## orthorhombic Zn2SnSiN4 (space group Pmn2_1)
r2SCAN results
theoretical E_g^dir: 1.602 eV

## BaMgBiF (space group P4/nmm), (100) surface, 13.9 Å film
HSE06 results
theoretical E_g^dir: 1.334 eV
experiment: bulk BaMgBiF (LaOAgS-type (1111) tetragonal, P4/nmm): band gap 0.9 eV (powder, diffuse reflectance)

## monoclinic ZrTeS4 (space group C2/m), sheet, 2-layer slab
HSE06+D3 results
theoretical E_g^dir: 1.681 eV

## trigonal CsCaSbBr6 (space group P312), (11-20) facet, 14.7 Å thick
HISS results
theoretical E_g^dir: 4.087 eV

## tetragonal MgAc2O4 (space group I4/mmm), (100) facet, 9.8 Å thick
HISS results
theoretical E_g^dir: 3.620 eV

## hexagonal RbCaCO3F (space group P-6m2), (11-20) facet, 12.8 Å thick
HSE12 results
theoretical E_g^dir: 5.873 eV

## monoclinic CdZn2S3 (space group Cc)
LDA results
theoretical E_g^dir: 1.427 eV

## orthorhombic MgTeMoO6 (space group P2_12_12), sheet, 1 layer thick
rVV10 results
theoretical E_g^dir: 3.177 eV

## rhombohedral CdSn3Se4 (space group R-3m), (10-10) facet, 3.6 Å thick
HSE06 results
theoretical E_g^dir: 0.542 eV

## HgGaTeI (space group P3m1)
HSEsol results
theoretical E_g^dir: 1.464 eV
hole eff. mass (directional harmonic avg.): 0.346 m0

## Sr3In2As4 (space group C2/m)
PBEsol results
remark: doubtful: the gap is so narrow that the bands may be crossed or inverted
theoretical E_g^dir: 0.292 eV

## orthorhombic copper germanium sulfide (space group Cmc2_1), (010) facet, 9.6 Å thick
HSE06 results
theoretical E_g^dir: 1.871 eV
experiment: bulk Cu2GeS3 (Cc): band gap 1.59 eV (exciton photoluminescence)

## Cd2ZnS2Te (space group P3m1), (11-20) surface, 10.4 Å film
HSE03+SOC results
theoretical E_g^dir: 1.591 eV

## cubic cesium potassium antimonide (space group Fm-3m)
r2SCAN results
theoretical E_g^dir: 1.574 eV
experiment: band gap 1.0 eV (cubic, p-type photocathode)

## SrAgBi (space group P63mc), (11-20) surface, 9.8 Å film
HSE06 results
theoretical E_g^dir: 0.403 eV

## trigonal Ce2N2Se (space group P-3m1), (11-20) facet, 7.8 Å thick
HSE12 results
theoretical E_g^dir: 2.562 eV

## RbLaSe2 (space group R-3m), (11-20) surface, 8.8 Å film
HSEsol results
theoretical E_g^dir: 3.027 eV

## monoclinic LiCdInSe3 (space group Cm), (010) facet, 4.2 Å thick
HSE06 results
theoretical E_g^dir: 3.128 eV

## rhombohedral YBiO3 (space group R-3), (10-11) facet, 9.8 Å thick
HSE06 results
theoretical E_g^dir: 3.881 eV
experiment: YBiO3 (defective fluorite-type cubic, Fm-3m): smallest direct gap 3.6 eV (film, spectroscopic ellipsometry and optical transmission)

## triclinic CaSbO4 (space group P-1), (110) facet, 11.4 Å thick
r2SCAN results
theoretical E_g^dir: 3.065 eV

## Ga2BN3 (space group Imm2), (100) surface, 4.4 Å film
HSE12s results
theoretical E_g^dir: 2.440 eV

## tetragonal Mg3Hg2Se5 (space group I-4m2), (100) facet, 8.5 Å thick
HSE06 results
theoretical E_g^dir: 1.950 eV

## tetragonal Mg5S4Se (space group I4/mmm), (100) facet, 3.7 Å thick
HISS results
theoretical E_g^dir: 3.061 eV

## Y2Ge3N4O3, (100) film, about 8 Å thick (on the ordered crystal's own axes), with P for the outermost N
HSE06 results
theoretical E_g^dir: 0.816 eV

## Rb2O, (10-10) film, about 14 Å thick, with Na for the outermost Rb
PBEsol results
theoretical E_g^dir: 0.365 eV

## Cd3HgS3Se (space group Cm)
HSEsol results
theoretical E_g^dir: 1.290 eV
hole eff. mass (directional harmonic avg.): 0.297 m0

## CuGa2AsTe2 (space group I-4m2)
HSE06 results
theoretical E_g^dir: 0.926 eV

## rhombohedral Ga3AlN2P2 (space group R3m), (11-20) facet, 8.8 Å thick
HSE06 results
theoretical E_g^dir: 1.296 eV

## monoclinic ZrSnS4 (space group C2/c), sheet, 1 layer thick
HSE06+D3 results
theoretical E_g^dir: 2.103 eV
hole eff. mass (directional harmonic avg.): 0.523 m0

## monoclinic WMoSe2Te2 (space group Cm), sheet, 2-layer slab
GW (G0W0@r2SCAN) results
theoretical E_g^dir: 1.667 eV

## aragonite CaCO3 (space group Pnma)
r2SCAN results
theoretical E_g^dir: 4.905 eV

## monoclinic Mg2Nb2O7 (space group C2/m), (110) facet, 10.4 Å thick
r2SCAN+SOC results
theoretical E_g^dir: 3.768 eV